Computed values

Task: estimate the PBE result for Nb<sub>3</sub>MoN<sub>4</sub> in P-6m2, #187.
Answer: volume 10.7 Å³ per atom

In the lab, TiO2 (I41/amd) shows a volume of 11.17 Å³/atom (diffraction).
Task: estimate the PBEsol result for anatase titanium(IV) oxide in I4<sub>1</sub>/amd, #141.
Answer: volume 11.4 Å³ per atom

Task: estimate the LDA result for RuNiGe2 in P21/m (-2.4% biaxial strain in the (001) plane).
Answer: volume 13.4 Å³ per atom

Task: estimate the PBE result for AgSbSeTe in P3m1, #156.
Answer: volume 26.9 Å³ per atom

Q: What does PBE give for Hg2STe in R3m?
A: The volume is 32.1 Å³ per atom.

Task: estimate the EAM (force field) result for FeCoPtNi in Pmmm (-0.75% uniaxial strain along [010]).
Answer: volume 11.7 Å³ per atom

Task: estimate the PBEsol result for InB<sub>3</sub>O<sub>6</sub> in C2, #5.
Answer: volume 12.3 Å³ per atom

In experiments on BPS4 (I222), the volume is 22.15 Å³/atom (diffraction).
Task: estimate the PBEsol+D3(BJ) result for BPS<sub>4</sub> (boron thiophosphate) in I222, #23 (remark: doubtful: it relaxed to a cell whose proportions differ from the given one's by over 8%).
Answer: volume 19.4 Å³ per atom

Experimentally, CdS (F-43m) has a volume of 24.81 Å³/atom (diffraction).
Task: estimate the LAK result for CdS (cadmium monosulfide) in P6<sub>3</sub>mc, #186.
Answer: volume 26.6 Å³ per atom

Q: What does PET-MAD-S 1.6+D3(BJ) (machine-learned potential) give for GeSiO4 in P21/c?
A: The volume is 8.5 Å³ per atom.

Task: estimate the r2SCAN result for Y<sub>6</sub>InAlN<sub>8</sub> in C2/m, #12.
Answer: volume 13.6 Å³ per atom

Q: What does LDA give for MoCoAl<sub>10</sub> in R-3, #148 (+0.8% biaxial strain in the (0001) plane)?
A: The volume is 14.5 Å³ per atom.

Q: What does PBEsol give for ordered Si<sub>0.5</sub>Ge<sub>2.5</sub>N<sub>4</sub> in Pm, #6 (-1.2% biaxial strain in the (001) plane)?
A: The volume is 12.0 Å³ per atom.

Task: estimate the LDA result for KCuNbN2 in P-4m2 (+1.6% biaxial strain in the (100) plane).
Answer: volume 16.4 Å³ per atom

Q: What does PBE give for NbMoN2 in Pmm2?
A: The volume is 10.5 Å³ per atom.

Experiment gives HfO2 (P21/c) a volume of 11.53 Å³/atom (diffraction).
Q: What does PET-OMat-S+D3(BJ) (machine-learned potential) give for anatase HfO2 in I41/amd?
A: The volume is 14.0 Å³ per atom.

Experiment gives unstrained LiNbO3 (R3c) a volume of 10.62 Å³/atom (293 K, diffraction).
Task: estimate the PBEsol result for LiNbO<sub>3</sub> (lithium metaniobate) in P2<sub>1</sub>/c, #14 (-3% uniaxial strain along [010]).
Answer: volume 11.9 Å³ per atom

When unstrained MnNi3 (Pm-3m) is measured, the volume is 11.60 Å³/atom (diffraction).
Q: What does MACE-MPA-0 (machine-learned potential) give for MnNi<sub>3</sub> in Pm-3m, #221 (+0.8% biaxial strain in the (110) plane)?
A: The volume is 11.6 Å³ per atom.

Q: What does GFN1-xTB (tight binding) give for ordered Ge<sub>0.625</sub>Si<sub>0.375</sub> in P3m1, #156 (-0.5% uniaxial strain along [11-20])?
A: The volume is 23.4 Å³ per atom.

Task: estimate the PBE result for Be2ScN2Cl in P-6m2.
Answer: volume 10.7 Å³ per atom

Task: estimate the PET-OMAD-S+D3(BJ) (machine-learned potential) result for ordered Hf<sub>0.5</sub>Zr<sub>0.5</sub>O<sub>2</sub> in Cmmm, #65.
Answer: volume 12.4 Å³ per atom

Task: estimate the PET-OMat-S (machine-learned potential) result for TaWMo<sub>2</sub>P<sub>4</sub> in Pmm2, #25 (-1.6% biaxial strain in the (001) plane).
Answer: volume 14.6 Å³ per atom

Task: estimate the PET-OMat-S (machine-learned potential) result for Hf<sub>4</sub>CN<sub>3</sub> in Cmmm, #65.
Answer: volume 11.9 Å³ per atom

Q: What does CHGNet 0.3.0+D3(BJ) (machine-learned potential) give for TiGeO<sub>4</sub> in P-42<sub>1</sub>m, #113?
A: The volume is 10.0 Å³ per atom.

In the lab, AlTaO4 (C2/m) at ambient pressure shows a volume of 11.73 Å³/atom (diffraction).
Q: What does r2SCAN give for AlTaO4 in Cmc21 (at 10 GPa)?
A: The volume is 11.2 Å³ per atom.

Task: estimate the PBEsol result for SnGeSi<sub>2</sub>O<sub>8</sub> in Immm, #71.
Answer: volume 9.3 Å³ per atom

Task: estimate the PBEsol result for ScNbH<sub>2</sub> in Pmmm, #47 (+2.4% uniaxial strain along [100]).
Answer: volume 11.4 Å³ per atom

Task: estimate the MACE-MPA-0 (machine-learned potential) result for Hf<sub>2</sub>NbO<sub>6</sub> in P-3m1, #164.
Answer: volume 10.8 Å³ per atom

Q: What does SevenNet-l3i5 (machine-learned potential) give for In<sub>2</sub>GaAlO<sub>6</sub> in R3, #146 (-1% uniaxial strain along [0001])?
A: The volume is 11.0 Å³ per atom.

Q: What does PBE give for NaSbSTe in Pmm2 (at 6 GPa)?
A: The volume is 23.8 Å³ per atom.

Q: What does PBEsol give for Sc<sub>3</sub>NiSi<sub>3</sub> in C2/m, #12?
A: The volume is 16.3 Å³ per atom.

Q: What does PBE+U give for Sr<sub>2</sub>MnOsO<sub>6</sub> in I4/m, #87?
A: The volume is 13.1 Å³ per atom.